First-principles data

We ran LDA (VWN) on a 2D form of ordered PbS0.5Se0.5 (remark: doubtful: the k-points may have missed a band edge, or a crossing of bands) and found that its calculated energy gap is 0.91 eV.

We ran DFT (r2SCAN) on tetragonal Sr2HfRuO6 (P4/mbm) ((001) biaxial strain, ε = -2%) and found that its electronic DOS in a window of about ±0.4 eV centered on the Fermi energy is 0.334 states/eV per atom, its strain energy per atom is 12.26 meV/atom and its average in-plane stress (σxx + σyy)/2 (tensile > 0) is -7.875 GPa.

We ran DFT (PBEsol) on InCl (Pm-3m) and found that its average volume per atom is 25.7 Å³/atom. Measurements on InCl (P213) find a volume of 29.56 Å³/atom (diffraction).

We ran HSE06@PBE on monoclinic AuAlCl4 (C2/m) (1 GPa) and found that its calculated Eg^dir is 3.187 eV.

When a 2D form of WSeTe is calculated with rev-vdW-DF2, the calculated Eg^dir is 1.348 eV.

We ran PET-OMat-S (machine-learned potential) on InGaO3 II (3 GPa) and found that its average volume per atom is 11.8 Å³/atom. Experiment gives InGaO3 (P63/mmc) at ambient pressure a volume of 11.42 Å³/atom (diffraction).

We ran DFT (r2SCAN) on Sn2CSi5 (Cmm2) (-3% uniaxial strain along [100]) and found that its average volume per atom is 20.2 Å³/atom.

We ran DFT (r2SCAN) on Sr2NiTeO6 (I4/m) (+1% uniaxial strain along [001]) (remark: not the ground state) and found that its largest on-site spin moment is 1.667 μB.

When half-Heusler LiZnAs (F-43m) is calculated with GW (G0W0 from PBE), the calculated Eg^dir is 1.428 eV. When it is measured, the band gap is 1.5 eV (direct).

When GeSi3 (P3m1) is calculated with PBEsol0, the calculated Eg^dir is 2.151 eV.

We ran PBE+D3(BJ) on tetragonal SnS2 (I-42d) and found that its a-axis lattice constant is 5.504 Å, its c-axis length is 10.48 Å, its mass density is 3.825 g/cm3, its mean nearest-neighbour distance is 2.422 Å and its d_min(Sn–any atom) is 2.422 Å. Measurements on SnS2 (α) find a density of 4.5 g/cm³.

When monoclinic ZrPtS4 (P2/m) is calculated with hybrid DFT (HSE06), the calculated Eg^dir is 1.705 eV.